First-principles data

With DFT-LDA, we obtain for Cs2Hg2Sb2SeS5 (Cm, No. 8) a calculated band gap of 1.06 eV. With HSE06 hybrid DFT, we obtain for scandium tantalate (ScTaO4) (I-4m2, No. 119) (under uniaxial strain of +3% in the [100] direction) a calculated band gap of 4.07 eV. With PBE+D3, we obtain for LaOCl (P4/nmm) a calculated band gap of 4.04 eV. With rSCAN, we obtain for silicon carbide (SiC) (P3m1, No. 156) a calculated band gap of 0.00 eV. In experiments on SiC (6H, P63mc), the band gap is 3.03 eV (300 K). With WC, we obtain for cuprite-type gold(I) oxide a calculated band gap of 0.00 eV. With HSE06@PBE, we obtain for rhombohedral YOF (R-3m) (+2.4% biaxial strain in the (0001) plane) a calculated band gap of 6.72 eV. In the lab, unstrained YOF (R-3m) shows a band gap of 7.2 eV (powder). With DFT (PBE), we obtain for cubic perovskite cesium lead bromide (under uniaxial strain of +3% in the [110] direction, other dimensions fixed) a calculated band gap of 1.57 eV. With HSE06@PBE, we obtain for MgCd3Se4 (Amm2, No. 38) (under uniaxial strain of +3% in the [100] direction) a calculated band gap of 1.59 eV. With r2SCAN+D3(BJ), we obtain for a 2D sheet of germanium phosphide (GeP) (biaxially strained in plane by +0.75%) a calculated band gap of 2.01 eV. Calculations on YGa2BN4 (P3m1, No. 156) with HSE06 hybrid DFT yield a calculated band gap of 2.63 eV. Calculations on Zn2STe (R3m) (+2.25% uniaxial strain along [0001], other dimensions held) with HSE06 hybrid DFT yield a calculated band gap of 1.12 eV. Measurements on unstrained ZnS0.5Te0.5 (alloy) find a band gap of 2.36 eV. With r2SCAN meta-GGA, we obtain for ZrNbCN (P4/mmm, No. 123) (under uniaxial strain of -1.5% in the [001] direction) a calculated band gap of 0.00 eV. With GFN1-xTB (tight binding), we obtain for GeSi3C (R3m, No. 160) a calculated band gap of 0.00 eV. With DFT (PBEsol), we obtain for SrMg3 (P63/mmc, No. 194) ((0001) in-plane biaxial strain of +1.5%) a calculated band gap of 0.00 eV. Calculations on AlBN2 (P-4m2, No. 115) (+2.4% shear, axes [100] and [001]) with DFT-LDA yield a calculated band gap of 2.96 eV. With HSE06 hybrid DFT, we obtain for iron(III) tantalate (FeTaO4) (Cmm2, No. 35) (remark: not the ground state) a calculated band gap of 2.84 eV. With GW (G0W0 from PBE), we obtain for SnSi2O6 (C2, No. 5) a calculated band gap of 5.94 eV. With RPBE, we obtain for ScAlN2 (P-6m2) a calculated band gap of 1.68 eV. Calculations on CsBa2PCl2 (P-6m2, No. 187) with GW (G0W0 from PBE) yield a calculated band gap of 2.12 eV. With B3LYP, we obtain for tetragonal hafnia (under uniaxial strain of +1.6% in the [100] direction, other dimensions fixed) a calculated band gap of 6.52 eV. When unstrained HfO2 (phase not stated) is measured, the band gap is 5.8 eV (approximate). With vdW-DF-cx, we obtain for GeSiO4 (P63) (-1% biaxial strain in the (0001) plane) a calculated band gap of 4.20 eV. With rSCAN, we obtain for cobalt niobate (CoNb2O6) (P42/mnm, No. 136) a calculated band gap of 1.25 eV. Calculations on PbSiGe2 (P-4m2) (+0.5% biaxial strain in the (001) plane) with DFT-LDA yield a calculated band gap of 0.00 eV. With HSE06@PBE, we obtain for Al3GaN4 (Pm-3m, No. 221) a calculated band gap of 3.17 eV. In experiments on Al0.75Ga0.25N (alloy, wurtzite, P63mc), the band gap is 5.25 eV (film, 300 K, deep-UV photoluminescence).